DFT results

rhombohedral CrSiTe3 in R-3; rev-vdW-DF2; cell length a: 6.813 angstrom; c: 20.41 angstrom; ρ: 5.621 g/cm3; average distance from each atom to its closest neighbor: 2.540 angstrom [experiment: a = 6.76, c = 20.67 Å (rhombohedral layered, hexagonal setting, X-ray diffraction), density = 5.621 g/cm³ (hexagonal, calculated from X-ray cell)]
orthorhombic Hf2Sn3O10 in Cmmm, in the Ti2Sn3O10 lattice; r²SCAN; theoretical minimum direct energy gap: 3.896 eV
TaNbCN in P4/mmm; PET-MAD-S 1.6 (machine-learned potential); volume per atom: 11 Å3/atom
Pb2Se2VO8Cl in P21, at 6 GPa; r²SCAN; theoretical band gap: 1.2 eV [experiment: Pb2Se2VO8Cl (monoclinic) at ambient pressure: band gap = 2.41 eV]
monoclinic InAlSb2 in Cm; GGA-PBE; electron effective mass: 0.05 m₀
rhombohedral LiSr3NbO6 in R-3c; r2SCAN+D3(BJ); theoretical band gap: 3.9 eV
trigonal Zn3SeTe2 in P3m1; GGA-PBE; B_0: 47 GPa
rhombohedral GeBiSbTe4 in R-3m, pressurized to 2 GPa; r2SCAN+rVV10; cell length a: 4.243 angstrom; c: 81.42 angstrom; ρ: 7.171 g/cm3; average distance from each atom to its closest neighbor: 2.978 angstrom; shortest bond length from Te to its first coordination sphere: 2.948 angstrom; longest Te–neighbour distance in the first coordination sphere: 3.219 angstrom
monoclinic Sc2GeSiO7 in Cm; GGA-PBE (remark: doubtful); hole conductivity effective mass (directional harmonic mean): 2.992 m₀
hcp In in P63/mmc; rev-vdW-DF2; near-Fermi-level density of states (DOS, window half-width ≈ 0.2 eV): 0.469 states/eV per atom; average Fermi velocity: 12.80 10⁵ m/s
double perovskite Sr2MgMoO6 in I4/m, uniaxially strained by +2.4% along [100], zero transverse strain; PET-OMat-S (machine-learned potential) (remark: without LO-TO splitting); highest-frequency Γ mode without LO–TO splitting: 758 1/cm
SiWO5 in Pmmm, at 8 GPa; GGA-PBEsol; volume per atom: 11 Å3/atom
rhombohedral ScGaO3 in R32; GGA-PBEsol (remark: doubtful); hole conductivity effective mass (directional harmonic mean): 1.408 m₀
Mo4GaSe8 in F-43m; GGA-PBE; ΔE_f: -0.6 eV/atom
hexagonal MoVS4 in P-6m2, uniaxially strained by +2% along [1-100], zero transverse strain; GGA-PBEsol; near-Fermi-level density of states (DOS, window half-width ≈ 0.2 eV): 0.327 states/eV per atom; spin polarization ratio near the Fermi energy: -40.35 %; maximum spin magnetic moment on a single atom: 0.758 Bohr magnetons
cubic Lu3ScN in Pm-3m, pressurized to 1.5 GPa; GGA-PBEsol; volume per atom: 20 Å3/atom
monoclinic Cd2Bi2S4IBr in Cm, (001) plane strained biaxially by +2.4%; PET-OMAD-S (machine-learned potential); strain energy per atom: 5.499 meV atom⁻¹; average in-plane stress (tensile positive): 1.396 GPa
monoclinic CaBrCl in P2/m, (001) plane strained biaxially by +2.4%; GGA-PBEsol; volume per atom: 30 Å3/atom
In2Ge4O11 in P-1; r2SCAN+D3(BJ); theoretical band gap: 1.6 eV
W4Se7S in Cm, -3% biaxial strain in the (001) plane; PET-OMAD-S+D3(BJ) (machine-learned potential); volume per atom: 18 Å3/atom
rhombohedral Pd3Ni4 in R3m, AFM, alternating (11-20) planes; DFT-LDA (remark: doubtful); near-Fermi-level density of states (DOS, window half-width ≈ 0.4 eV): 1.938 states/eV per atom
rhombohedral CoFe in R-3m; GGA-PBEsol; total magnetic moment per atom: 2.0 μ_B/atom [experiment: CoFe (Pm-3m): saturation moment per atom = 2.5 μB (0 K)]
hexagonal La2O2S in P-3m1, -0.75% biaxial strain in the (0001) plane; GGA-PBE; cell length a: 4.033 angstrom; c: 7.008 angstrom; ρ: 5.752 g/cm3; average distance from each atom to its closest neighbor: 2.541 angstrom; shortest bond length from S to its first coordination sphere: 3.045 angstrom; longest S–neighbour distance in the first coordination sphere: 3.045 angstrom [experiment: unstrained La2O2S (P-3m1): density = 5.77 g/cm³; unstrained La2O2S (hexagonal, P-3m1): a = 4.062, c = 6.943 Å]
RhCu in P63/mmc; r2SCAN+rVV10 (remark: doubtful); spin polarization ratio near the Fermi energy: -43.61 %; maximum spin magnetic moment on a single atom: 0.424 Bohr magnetons
orthorhombic CuCo2Ge2 in Pmma, (100) plane strained biaxially by +1.6%; DFT-LDA; total magnetic moment per atom: 0.0 μ_B/atom
rhombohedral InAl4P5 in R3m, ε_[0001] = -2%, uniaxial; SevenNet-l3i5 (machine-learned potential); volume per atom: 22 Å3/atom
HfSn2SiO8 in Cmm2, -1.5% uniaxial strain along [010]; r2SCAN+rVV10; hole conductivity effective mass (directional harmonic mean): 1.663 m₀
orthorhombic Sn2Cd2Se3Te in Pmmm, (001) plane strained biaxially by +1.5%; GGA-PBE; longest Sn–neighbour distance in the first coordination sphere: 3.104 angstrom; strain along the (001) plane normal: -1.336 %
monoclinic Pb6S3SeTe2 in P2/m, under biaxial strain of +3% in the (001) plane, other dimensions fixed; GGA-PBE; strain energy per atom: 16.45 meV atom⁻¹; average in-plane stress (tensile positive): 2.678 GPa
tetragonal Ba2HfZrO6 in P4/mmm, ε_[001] = +1.5%, uniaxial; HSE06@PBE; theoretical minimum direct energy gap: 5.361 eV
rhombohedral GaAl3O6 in R3, (0001) plane strained biaxially by +0.8%; CHGNet 0.3.0 (machine-learned potential); volume per atom: 9 Å3/atom
hexagonal SnSi2 in P6/mmm; GGA-PBE; near-Fermi-level density of states (DOS, window half-width ≈ 0.2 eV): 0.554 states/eV per atom; average Fermi velocity: 11.03 10⁵ m/s; ΔE relative to P3m1: 282.4 meV atom⁻¹